First-principles data

Ga<sub>2</sub>NAs in P3m1, neutral gallium-on-arsenic antisite defect, calculated in a cell of 36 atoms | r2SCAN meta-GGA | average DOS within approximately ±0.4 eV of the Fermi level 0.104 states/eV per atom
(100) HgTe surface in I-4m2, film thickness 14.7 Å | r2SCAN+rVV10 | average DOS within approximately ±0.2 eV of the Fermi level 0.327 states/eV per atom
(11-20) CdZnS<sub>2</sub> surface in R3m, film thickness 8.0 Å | HSE06@PBE | ionisation energy 6.79 eV
Pb<sub>2</sub>Ge<sub>5</sub>Si<sub>5</sub> in P3m1, neutral interstitial hydrogen atom, calculated in a cell of 36 atoms | DFT (PBEsol) | average DOS within approximately ±0.4 eV of the Fermi level 0.151 states/eV per atom
TaAl3 in Cmmm, Nb substituting for Ta, 1 in 9 | DFT (PBEsol) | substitution energy E<sub>sub</sub> -0.26 eV
(11-20) InAlAsBi surface in R3m, film thickness 20.1 Å | r2SCAN+D3(BJ) | ionisation energy 4.68 eV
δ′-Ti2N in I41/amd | DFT (PBEsol) | heat of formation -1.45 eV per atom [expt.: Ti2N (P42/mnm): formation enthalpy -397.4 kJ/mol (handbook value quoted as experimental)]
Si2CGe in P3m1, (11-20) surface, 3.5 Å film | DFT (PBE) (remark: doubtful: the gap is so narrow that the bands may be crossed or inverted) | computed band gap 0.06 eV
Zr<sub>2</sub>NbMoC<sub>4</sub> in P-1, boron substitutional on carbon (next to 2 Mo, 1 Nb and 3 Zr), on 1 of 16 sublattice sites | DFT (PBE) | average DOS within approximately ±0.4 eV of the Fermi level 0.359 states/eV per atom
MgHgZnTe<sub>3</sub> in P3m1, neutral tellurium-on-zinc antisite defect, 24-atom simulation cell, with respect to the elemental phases | MACE-MPA-0+D3(BJ) (machine-learned potential) | energy of formation 2.07 eV
(110) Li<sub>2</sub>Au<sub>5</sub> surface in C2/m, film thickness 8.0 Å | PBE+rVV10L | E<sub>vac</sub> − E<sub>F</sub> 4.54 eV
(0001) corundum-type In<sub>2</sub>O<sub>3</sub> surface, film thickness 4.9 Å | TPSS (remark: doubtful: it includes the strain energy of another functional's geometry) | E<sub>surf</sub> 1.23 J/m2
Pt<sub>2</sub>Ni<sub>6</sub>GeSi<sub>3</sub> in Pm, arsenic substitutional on silicon (site 1 of 3), on 1 of 6 sublattice sites | r2SCAN+SOC | average DOS within approximately ±0.4 eV of the Fermi level 0.323 states/eV per atom
Rh2S3 in R-3c, (0001) surface, 10.6 Å film | DFT (PBE) | ionisation energy 5.21 eV
W<sub>3</sub>Mo<sub>2</sub> in Fmmm | EAM (force field) | cell volume per atom 15.8 Å3/atom
CuV2O6 in P-1 | DFT (PBEsol) | cell volume per atom 12.7 Å3/atom